With PBE, we obtain for ZrHfN2 in P2/m, No. 10 a mean density of states in a window of roughly ±0.4 eV centred on E_F of 0.301 states/eV per atom. With r²SCAN, we obtain for a N-on-C substitution (N_C) (next to 2 Mo and 4 W) in MoWC2 in Pmm2, No. 25 (1 out of 16) a mean density of states in a window of roughly ±0.4 eV centred on E_F of 0.136 states/eV per atom. Calculations on a Si-on-N substitution (Si_N) in c-boron nitride (1 out of 27) with PBEsol yield a substitution energy of 11.63 eV. Calculations on the tripotassium phosphide(0001) surface in P63/mmc, No. 194 (slab thickness = 19.4 Å) with PBE0@PBE yield an E_vac − E_VBM of 2.93 eV. With vdW-DF, we obtain for MoV3O6 in R3, No. 146 (remark: doubtful) a maximum local spin moment of 1.538 μ_B. Calculations on a 2D sheet of hafnium(IV) telluride in P-3m1, No. 164 (2 layers thick) with vdW-DF-cx yield a calculated electronic band gap of 0.00 eV. Calculations on the beta-TaNO(010) surface in P21/c, No. 14 (slab thickness = 5.0 Å) with PBEsol yield a specific surface energy of 3.26 J m⁻². With r²SCAN, we obtain for the W3Ti(100) surface in C2/m, No. 12 (slab thickness = 4.5 Å) an average nearest-neighbour interatomic distance of 2.593 Å, a film thickness measured between the outermost atomic centers of 2.237 Å and a smallest interatomic separation of 2.562 Å. With rev-vdW-DF2, we obtain for a 2D sheet of SnSSe in P3m1, No. 156 (1 ML) a calculated electronic band gap of 0.86 eV. When SnSSe (alloy, P-3m1) is measured, the band gap is 1.59 eV (nanostructure, diffuse reflectance). Calculations on the (100) surface of NaAlGe in P4/nmm (4.2 Å film) with MS2 yield an E_vac − E_VBM of 3.25 eV. With PBE, we obtain for the hexagonal close-packed magnesium metal(0001) surface (slab thickness = 15.5 Å) a work function φ of 3.75 eV. Experimentally, the (0001) surface of Mg (P63/mmc) has a work function of 3.84 eV (hcp, (0001) face). With PBEsol, we obtain for a neutral Bi vacancy in Bi2O2Se in I4/mmm (25-atom cell) (remark: doubtful: the moment doesn't fit the electron count, so bands are partly filled on this k-mesh) a net magnetic moment of the simulation cell (spin only) of 1.439 μ_B and a maximum local spin moment of 0.117 μ_B. Calculations on Ni2CoFe3 in P4/mmm, No. 123 (ε_biaxial = +1%, strain plane (001)) with PBE yield a mean density of states in a window of roughly ±0.4 eV centred on E_F of 0.964 states/eV per atom, a near-E_F spin polarization of -49.56 % and a maximum local spin moment of 2.689 μ_B. Calculations on a 2D sheet of chromium(III) oxide chloride in Pmmn, No. 59 (3 layers thick) with HSEsol yield a calculated electronic band gap of 3.21 eV. When bulk CrOCl (Pmmn) is measured, the band gap is 2.8 eV. With WC, we obtain for the (11-20) surface of MgZnO2 in P3m1 (9.9 Å film) an electron affinity of 3.46 eV. Calculations on the B20 SnRh(001) surface (slab thickness = 7.6 Å) with LDA yield a work function φ of 4.69 eV. With PBE, we obtain for the In2AsSb(11-20) surface in P3m1, No. 156 (slab thickness = 6.8 Å) an E_vac − E_VBM of 4.98 eV. With PET-MAD-S 1.6 (machine-learned potential), we obtain for the Al2Ru(110) surface in I4/mmm, No. 139 (slab thickness = 4.5 Å) a specific surface energy of 1.94 J m⁻². Calculations on a B-on-Si substitution (B_Si) (site 2 of 6) in SiGe in Cm, No. 8 (1 out of 18) with PBE (remark: doubtful: it includes the strain energy of another functional's geometry) yield a substitution energy of 0.70 eV. With PBE, we obtain for a neutral Mn antisite on the Co site (Mn_Co) in Ni6CoMn in P4/mmm, No. 123 (32-atom supercell) an average outward displacement of the defect's nearest neighbors of 0.027 Å and a max. displacement of host atoms of 0.028 Å. With PBE+D3(BJ), we obtain for W2Nb2S5Te3 in Pm, No. 6 a ΔH_f of -0.73 eV/atom. Calculations on Te substituting for S in Zn2SSe in P-4m2 (1 in 8) with PBEsol (remark: doubtful: it includes the strain energy of another functional's geometry) yield a substitution energy of 1.02 eV. With PBE, we obtain for Ge substituting for C in C in Fd-3m (1 in 54) (remark: doubtful: it includes the strain energy of another functional's geometry) a substitution energy of 7.13 eV. Calculations on the CaSrPCl(110) surface in P4/mmm, No. 123 (slab thickness = 12.1 Å) with r²SCAN yield an E_vac − E_VBM of 3.49 eV.